First-principles data

According to HISS, BaAgIBr₂ in C2/m has a calculated band gap Eg of 4.3 eV.

At the r²SCAN level, Hf₂InN in R3m shows a calculated band gap Eg of 0.0 eV.

According to HSE, Zr₂W in C2/m has a calculated band gap Eg of 0.0 eV.

At the HISS+SOC level, ZnAu₂Sn in Fm3̄m shows a calculated band gap Eg of 0.0 eV.

At the HSE level, PtSiGe in Pmn21 shows a calculated band gap Eg of 0.0 eV.

According to GGA-PBEsol, CsCdP in P4/nmm has a calculated band gap Eg of 0.4 eV.

At the N12-SX level, Al₅N₂P₃ in R3m (lattice parameters set to Ga₅N₂P₃ values) shows a calculated band gap Eg of 1.0 eV.

At the DD-RSH-CAM level, BaCd₂C₃N₆ in C2/m shows a calculated band gap Eg of 4.6 eV.

According to HSE, wurtzite gallium nitride (+2.4% strain along [112̄0], no Poisson relaxation) has a calculated band gap Eg of 3.0 eV. Experimentally, unstrained GaN (wurtzite, P63mc) has a band gap of 3.4 eV (at Γ).

According to BEEF-vdW, HfS (hafnium monosulfide) in I4₁md ((001) plane strained biaxially by -3%) has a calculated band gap Eg of 0.0 eV.

According to HISS, NiAs-type niobium monosulfide in P6₃/mmc ((101̄0) plane strained biaxially by +3%) has a calculated band gap Eg of 0.0 eV.

According to PBE0-1/3, IrPS in P2₁3 has a calculated band gap Eg of 4.2 eV.

According to DD-RSH-CAM, ZnSe (zinc selenide) in P3m1 has a calculated band gap Eg of 3.0 eV. Measurements on ZnSe (F-43m) find a band gap of 2.67 eV (300 K, direct).

At the GLLB-SC level, CdZnSe2 in R3m shows a calculated band gap Eg of 1.5 eV. As measured, CdZnSe2 (alloy, F-43m) has a band gap of 2.1 eV (experimental value quoted from Adachi's 2009 compilation).

According to HSEsol, IrCuAl₂ in P4/mmm has a calculated band gap Eg of 0.0 eV.

According to HSE, MgZn5GeO8 in Immm has a calculated band gap Eg of 3.4 eV.

At the GFN1-xTB (tight binding) level, hexagonal diamond silicon in P6₃/mmc shows a calculated band gap Eg of 0.5 eV. Experiment gives Si (P63/mmc) an optical gap of 1.2 eV (4H, single crystal).

According to DD-r²SCANH+SOC, Li₂SiSe₃ in Cc (lattice parameters set to Li₂SiS₃ values) has a calculated band gap Eg of 3.7 eV.

At the HSE level, ordered Mg₀.₅Zn₀.₅S₀.₇₅Se₀.₂₅ in P3m1 (+2% strain along [112̄0], no Poisson relaxation) shows a calculated band gap Eg of 2.8 eV.

At the r²SCAN level, Pb₄CdSTe₄ in R3m (under +1.2% shear between [112̄0] and [11̄00]) shows a calculated band gap Eg of 0.8 eV.

According to DD-r²SCANH, MgTl2SiTe4 in I-42m (-3% uniaxial strain along [100]) has a calculated band gap Eg of 1.4 eV.

According to HSE, CoPt₃ in C2/m ((001) plane strained biaxially by +3.6%) has a calculated band gap Eg of 0.0 eV.

According to HSE, PtAl₄Si in P4/mmm has a calculated band gap Eg of 0.0 eV.

At the HSE06+D3 level, ordered YBr₂I₀.₅Cl₀.₅ in Cm shows a calculated band gap Eg of 4.6 eV.